{"compound": "CaRhSi", "space_group": "P4/nmm, tetragonal", "method": "PBEsol", "remark": "without LO-TO splitting", "highest optical phonon frequency at Γ [cm-1]": 355}
{"compound": "CaTlO6I", "space_group": "P312", "method": "r²SCAN+D3(BJ)-ATM", "remark": "without LO-TO splitting", "highest optical phonon frequency at Γ [cm-1]": 696}
{"compound": "InAl2As2P", "space_group": "P3m1, trigonal", "method": "PBEsol", "lowest optical-branch frequency at the BZ center (negative for an imaginary mode) [cm-1]": 49.43}
{"compound": "BaAg2HfSe3S", "space_group": "P1", "method": "BEEF-vdW", "cell volume per atom [Å3/atom]": 29}
{"compound": "B7NAs6", "space_group": "I-4m2, tetragonal", "method": "DD-RSH-CAM", "computed energy band gap [eV]": 1.0}
{"compound": "Co2InB2", "space_group": "Cmmm, orthorhombic", "method": "PBEsol", "formation enthalpy [eV atom⁻¹]": -0.1}
{"compound": "MgZnSi2As4", "space_group": "I-4, tetragonal", "method": "r²SCAN", "directionally averaged hole effective mass (harmonic mean) [mₑ]": 0.226}
{"compound": "Cd5PbSSe5", "space_group": "R3, rhombohedral", "method": "PBEsol", "formation enthalpy [eV atom⁻¹]": -0.5}
{"compound": "AsFCl2", "space_group": "Cm, monoclinic", "method": "r²SCAN+D3(BJ)", "remark": "doubtful: it relaxed to a cell whose proportions differ from the given one's by over 8%; without LO-TO splitting", "highest optical phonon frequency at Γ [cm-1]": 582}
{"compound": "Zr6MoW3", "space_group": "Amm2", "method": "PBEsol", "cell volume per atom [Å3/atom]": 19}
{"compound": "Mo2GaC", "space_group": "R3m", "method": "PET-OMAD-S (machine-learned potential)", "GH [GPa]": 86.40, "Hill-averaged Young's modulus [GPa]": 223.3, "elastic stiffness c11 [GPa]": 257.2, "elastic stiffness c12 [GPa]": 94.44, "elastic stiffness c13 [GPa]": 164.2, "elastic stiffness c33 [GPa]": 294.1}
{"compound": "Be4SO3", "space_group": "Amm2, orthorhombic", "method": "optB86b-vdW", "cell volume per atom [Å3/atom]": 9}
{"compound": "In2PbGeI4Br2", "space_group": "Cm", "method": "HISS", "computed energy band gap [eV]": 2.1}
{"compound": "L10 CoPt", "space_group": "P4/mmm", "experiment": "net moment 1.2 μB/atom", "method": "HSE12s", "net magnetization [μB/atom]": 1.3}
{"compound": "Ni2Ga2Sn", "space_group": "P-3m1", "system": "-4.5% biaxial strain in the (0001) plane", "method": "HSE03", "cell volume per atom [Å3/atom]": 15}
{"compound": "NbBTe", "space_group": "R-3m, rhombohedral", "method": "HSE06+D3(BJ)", "density of states within about 0.2 eV of the Fermi energy [states/eV per atom]": 0.182, "GH [GPa]": 98.48, "Hill-averaged Young's modulus [GPa]": 227.7, "elastic stiffness c11 [GPa]": 326.0, "elastic stiffness c12 [GPa]": 56.83, "elastic stiffness c13 [GPa]": 32.87}
{"compound": "TaIr2Cu", "space_group": "Immm, orthorhombic", "method": "r²SCAN", "a-axis length [Å]": 4.009, "b [Å]": 4.013, "unit-cell edge length c [Å]": 7.185, "theoretical density [g/cc]": 18.07, "average nearest-neighbor distance ⟨dNN⟩ [Å]": 2.691, "mean separation ⟨d⟩ between copper and its 12 closest neighbors [Å]": 2.740}
{"compound": "MgGaAlSe2STe", "space_group": "P1, triclinic", "method": "HSE06", "formation enthalpy [eV atom⁻¹]": -1.0}
{"compound": "CsRbLi4BiSb", "space_group": "Pmm2, orthorhombic", "method": "PBEsol", "computed energy band gap [eV]": 0.5}
{"compound": "InZnGaAl2", "space_group": "I4mm, tetragonal", "method": "HSE06", "remark": "doubtful: it includes the strain energy of another functional's geometry", "formation enthalpy [eV atom⁻¹]": 0.1}
{"compound": "CsRbCd2P2", "space_group": "P4mm", "system": "-0.8% biaxial strain in the (001) plane", "method": "PBEsol", "cell volume per atom [Å3/atom]": 28}
{"compound": "GeSiC2", "space_group": "P-4m2", "method": "r²SCAN", "lowest optical-branch frequency at the BZ center (negative for an imaginary mode) [cm-1]": 296.3, "κl,avg (300 K) [W/(m·K)]": 233.4, "κL (⊥ c, 300 K) [W/(m·K)]": 254.3, "κL along the c axis at 300 K [W/(m·K)]": 191.7, "average κL at 300 K (isotopically pure) [W/(m·K)]": 353.1}
{"compound": "tungsten hexachloride", "space_group": "R-3, rhombohedral", "system": "under 2 GPa", "method": "rev-vdW-DF2", "lowest optical-branch frequency at the BZ center (negative for an imaginary mode) [cm-1]": 96.25}
{"compound": "scheelite-type zirconium germanate", "system": "-1.5% (001) biaxial strain", "method": "rigid-ion Morse (force field)", "lowest optical-branch frequency at the BZ center (negative for an imaginary mode) [cm-1]": 158.8}